WFe3Ni4 (space group I4/mmm) / OFR2 / magnetic moment: 0.99 μB/atom
MnPt4Li3 (space group Pmmm, no. 47) / BEEF-vdW / magnetic moment: 0.55 μB/atom
U2Pd2Sn (space group P4/mbm, no. 127) / PBEsol+SOC / magnetic moment: 0.67 μB/atom
CoNi3In2 (space group Cm) / HSEsol / magnetic moment: 0.52 μB/atom
CrCo2Ge Heusler alloy / MVS / magnetic moment: 1.02 μB/atom
BaAg2IrF8 (space group P2/m) / DFT-LDA (remark: doubtful: the smearing may have much effect on the result) / magnetic moment: 0.02 μB/atom
CrNi6P (space group P4/mmm, no. 123) / r2SCAN meta-GGA (remark: doubtful) / magnetic moment: 0.72 μB/atom
Sc4IrCo (space group P4/mmm, no. 123) / PBEsol+SOC / magnetic moment: 0.11 μB/atom
BaEu2Cu6Al3 (space group C2/m, no. 12) / r2SCAN meta-GGA / magnetic moment: 1.22 μB/atom
L12 Ni3Fe / r2SCAN meta-GGA / magnetic moment: 1.33 μB/atom; vs experimental value: saturation moment per atom 1.22 μB (single crystal, 300 K, atomically ordered, volume magnetization)
Cs2MnF6 (space group P-3m1), +2% biaxial strain in the (0001) plane / mBEEF / magnetic moment: 0.33 μB/atom
Co3Pt2Pd2Ni (space group P-4m2, no. 115) / AM05 / magnetic moment: 1.01 μB/atom
gadolinium orthogallate (GdGaO3) (space group Pm-3m, no. 221) / BLYP+U+SOC / magnetic moment: 1.39 μB/atom
Fe5Si (space group C2/m, no. 12), FM / r2SCAN+SOC / magnetic moment: 2.07 μB/atom
Mn4FeRu3Ni4Ga4 (space group P-43m, no. 215), uniaxially strained by -0.75% along [111] / HSE06 hybrid DFT / magnetic moment: 1.29 μB/atom
spinel nickel germanate, 7.5 GPa / DFT (PBEsol) / magnetic moment: 0.57 μB/atom
Y2Fe17 (space group R-3m, no. 166) / DFT (PBEsol) / magnetic moment: 1.58 μB/atom; vs experimental value: saturation moment per atom 1.768 μB (powder, 4.2 K, vibrating sample magnetometer)
Pt5Ni4 (space group C2/m, no. 12) / BLYP / magnetic moment: 0.47 μB/atom
Mn3Co3Ni2 (space group Immm), +3% biaxial strain in the (100) plane / r2SCAN meta-GGA / magnetic moment: 1.86 μB/atom
nickel titanate (NiTiO3) (space group R32, no. 155), (0001)-plane biaxial strain: -4.5%, cell clamped out of plane / r2SCAN meta-GGA (remark: not the ground state) / magnetic moment: 0.40 μB/atom; vs experimental value: unstrained NiTiO3 (R-3): saturation moment per atom 0.446 μB (in a saturating field, 1.5 K, pulsed-field magnetisation)
CoFCl (space group P21/m, no. 11), 90-degree spiral spin configuration / DFT-LDA / magnetic moment: 0.00 μB/atom
URuGa5 (space group P4/mmm, no. 123) / r2SCAN meta-GGA / magnetic moment: 0.00 μB/atom
Hf3FeIr2 (space group P4/mmm), -2.4% biaxial strain in the (001) plane / DFT (PBEsol) (remark: doubtful) / magnetic moment: 0.13 μB/atom
SnVS4 (space group P-3m1, no. 164) / HSE06+D3(BJ) / magnetic moment: 0.17 μB/atom